In experiments on Cu2GeSe3 (Cc), a = 6.77, b = 11.862, c = 6.771 Å (single crystal, 293 K, single-crystal X-ray diffraction, on the paper's own axes). In experiments on Cu2GeSe3 (tetragonal), the density is 5.57 g/cm³ (experimental, not X-ray). PBEsol predicts that Cu2GeSe3 (Cc, no. 9) has an a of 6.749 Å, a lattice parameter b of 11.75 Å, a lattice constant c of 6.799 Å, a mass density of 5.702 g/cm³, a ⟨dNN⟩ of 2.373 Å and an angle β between the conventional lattice vectors a and c of 109.3 °. PBEsol predicts that a substitutional Ru dopant (RuOs) in Os (P6_3/mmc, no. 194) (1/36 substitution) has an a of 2.726 Å, a lattice constant c of 4.314 Å, a ⟨d⟩ from the doped site to its 12 NNs of 2.697 Å and a volumetric strain based on volume per atom of -0.111 %. PBEsol predicts that MgAu2PbSn2 (R3m, no. 160) has an a of 4.599 Å and a lattice constant c of 23.84 Å. Experiment gives ZrTiTe4 (P2/m) c = 6.55 Å (X-ray diffraction, on the paper's own axes). PBE+D3(BJ) gives ZrTiTe4 (P2/m, no. 10) an a of 6.426 Å, a lattice parameter b of 3.773 Å, a lattice constant c of 6.570 Å, a mass density of 6.770 g/cm³, a ⟨dNN⟩ of 2.788 Å and an angle β between the conventional lattice vectors a and c of 90.14 °. PBE predicts that Pd4N (Pm-3m, no. 221) has an a of 4.123 Å, a mass density of 10.42 g/cm³, a ⟨dNN⟩ of 2.232 Å and an avg. distance from Pd to its 2 NNs of 2.275 Å. PBE predicts that Ga substituting for Si (site 2 of 2) in Mg4SnSi3N8 (C2) (1 in 6) has an a of 6.653 Å, a lattice parameter b of 8.597 Å, a lattice constant c of 6.635 Å, a ⟨d⟩ from the doped site to its 4 NNs of 1.980 Å and a volumetric strain based on volume per atom of 2.125 %. r²SCAN predicts that a substitutional N impurity at the O site (NO) (next to 1 Cr and 2 Nb) in CrNbO4 (I-4m2, no. 119) (5% N substitution) has an a of 3.876 Å, a lattice constant c of 9.533 Å, a ⟨d⟩ from the doped site to its 3 NNs of 1.935 Å and a volumetric strain based on volume per atom of -0.475 %. PBE+D3(BJ) gives BiSbTe3 (R3m, no. 160) an a of 4.328 Å, a lattice constant c of 30.08 Å, a mass density of 7.284 g/cm³, a ⟨dNN⟩ of 3.063 Å and a mean interlayer distance of 10.03 Å. PBEsol gives P substituting for N in AlN (F-43m) (1 in 27) an a of 4.418 Å, a ⟨d⟩ from the doped site to its 4 NNs of 2.175 Å and a volumetric strain based on volume per atom of 2.806 %. PBEsol gives a substitutional Cd impurity at the Ga site (CdGa) (site 1 of 2) in InGaAlP3 (P3m1, no. 156) (1/6 substitution) an a of 3.947 Å, a lattice constant c of 19.67 Å, a ⟨d⟩ from the doped site to its 4 NNs of 2.540 Å and a volumetric strain based on volume per atom of 0.882 %. PBEsol predicts that a substitutional Ga impurity at the Al site (GaAl) (next to 8 Al and 4 Cu) in CuAl3 (C2/m, no. 12) (3.33% Ga substitution) has an a of 9.078 Å, a lattice parameter b of 2.784 Å, a lattice constant c of 4.761 Å, a ⟨d⟩ from the doped site to its 12 NNs of 2.787 Å and a volumetric strain based on volume per atom of -0.051 %. Experiment gives KFe2As2 (I4/mmm) a = 3.841, c = 13.837 Å (ThCr2Si2-type tetragonal (122-type), powder). PBEsol predicts that KFe2As2 (I4/mmm, no. 139) has an a of 3.688 Å and a lattice constant c of 13.88 Å. PBE+D3(BJ) gives LuVS6 (Pm, no. 6) an a of 4.994 Å, a lattice parameter b of 3.369 Å, a lattice constant c of 9.034 Å, a mass density of 4.602 g/cm³, a ⟨dNN⟩ of 2.276 Å and an angle β between the conventional lattice vectors a and c of 96.87 °. PBEsol gives a substitutional Zn dopant (ZnRe) in hcp Re (1/36 substitution) an a of 2.752 Å, a lattice constant c of 4.428 Å, a ⟨d⟩ from the doped site to its 12 NNs of 2.746 Å and a volumetric strain based on volume per atom of -0.255 %. PBE predicts that Ga2Al3AsSb4 (Imm2, no. 44) has an a of 4.338 Å, a lattice parameter b of 4.345 Å, a lattice constant c of 30.57 Å, a mass density of 4.510 g/cm³, a ⟨dNN⟩ of 2.642 Å and a closest atom–atom distance of 2.548 Å. PBEsol predicts that a substitutional Si impurity at the Ge site (SiGe) in Mn3Ge (Pm-3m, no. 221) (12.5% Si substitution) has an a of 3.588 Å, a ⟨d⟩ from the doped site to its 12 NNs of 2.515 Å and a volumetric strain based on volume per atom of -0.486 %. r²SCAN predicts that a freestanding sheet of CdCl2 has an a of 3.849 Å and a thickness d from the bottommost to the topmost atom of 2.889 Å. PBEsol predicts that La2ReO5 (P4/n, no. 85) has an a of 8.806 Å and a lattice constant c of 5.914 Å. When LiF (Fm-3m) is measured, a = 4.02 Å and the density is 2.639 g/cm³ (single crystal, 298 K). r²SCAN gives LiF (Fm-3m, no. 225) an a of 3.990 Å, a mass density of 2.712 g/cm³, a ⟨dNN⟩ of 1.995 Å and an avg. distance from F to its 6 NNs of 1.995 Å. PBEsol predicts that Mo3Mn3Pt2 (P-6m2) has an a of 5.437 Å and a lattice constant c of 4.223 Å. r²SCAN predicts that Ga substituting for Al (site 2 of 4) in InAl2N3 (P3m1) (1 in 12) has an a of 3.245 Å, a lattice constant c of 15.94 Å, a ⟨d⟩ from the doped site to its 4 NNs of 1.995 Å and a volumetric strain based on volume per atom of 0.509 %. PBEsol predicts that HfTi3N2 (Amm2, no. 38) has an a of 3.065 Å, a lattice parameter b of 6.946 Å, a lattice constant c of 7.216 Å, a mass density of 7.567 g/cm³, a ⟨dNN⟩ of 2.089 Å and a closest atom–atom distance of 2.068 Å. PBEsol predicts that a substitutional Cd impurity at the Ag site (CdAg) in AgAl3 (C2/m, no. 12) (1/9 substitution) has an a of 5.026 Å, a lattice parameter b of 2.889 Å, a lattice constant c of 9.206 Å, a ⟨d⟩ from the doped site to its 12 NNs of 2.884 Å and a volumetric strain based on volume per atom of 0.863 %. PBEsol predicts that LaSi2NbO8 (I-4m2, no. 119) has an a of 6.874 Å and a lattice constant c of 5.986 Å. PBEsol gives Ga2AlInO6 (R3, no. 146) an a of 5.088 Å and a lattice constant c of 13.48 Å. PBEsol predicts that NiCu2 (Immm, no. 71) has an a of 2.488 Å, a lattice parameter b of 3.532 Å, a lattice constant c of 7.481 Å, a mass density of 9.385 g/cm³, a ⟨dNN⟩ of 2.480 Å and a closest atom–atom distance of 2.476 Å. As measured, Ag2Se (naumannite, P212121) has a density of 8.24 g/cm³ (calculated from X-ray cell). PBEsol gives Ag2Se (Cmcm, no. 63) an a of 4.604 Å, a lattice parameter b of 7.764 Å, a lattice constant c of 7.275 Å, a mass density of 7.528 g/cm³, a ⟨dNN⟩ of 2.533 Å and a closest atom–atom distance of 2.501 Å. PBEsol gives Zr3CN2 (P-1, no. 2) an a of 3.248 Å, a lattice parameter b of 5.629 Å and a lattice constant c of 8.587 Å. PBEsol predicts that a substitutional Ta impurity at the Sn site (TaSn) in SnSi2Ge3 (Cm, no. 8) (1/5 substitution) has an a of 7.011 Å, a lattice parameter b of 12.16 Å, a lattice constant c of 3.924 Å, a ⟨d⟩ from the doped site to its 4 NNs of 2.543 Å and a volumetric strain based on volume per atom of -1.480 %. PBEsol predicts that a substitutional S impurity at the N site (SN) in TaZrCN (P4/mmm, no. 123) (1/8 substitution) has an a of 3.205 Å, a lattice constant c of 4.565 Å, a ⟨d⟩ from the doped site to its 6 NNs of 2.439 Å and a volumetric strain based on volume per atom of 2.930 %. Experiment gives EuCd2As2 (P-3m1) a = 4.44, c = 7.327 Å (trigonal layered, powder XRD Rietveld refinement). PBE predicts that EuCd2As2 (P-3m1, no. 164) has an a of 4.508 Å, a lattice constant c of 7.253 Å, a mass density of 6.851 g/cm³, a ⟨dNN⟩ of 2.829 Å and a closest atom–atom distance of 2.753 Å. PBEsol predicts that PtAg3Cu4 (R3m, no. 160) has an a of 2.728 Å, a lattice constant c of 51.88 Å, a mass density of 11.51 g/cm³, a ⟨dNN⟩ of 2.587 Å and a closest atom–atom distance of 2.478 Å.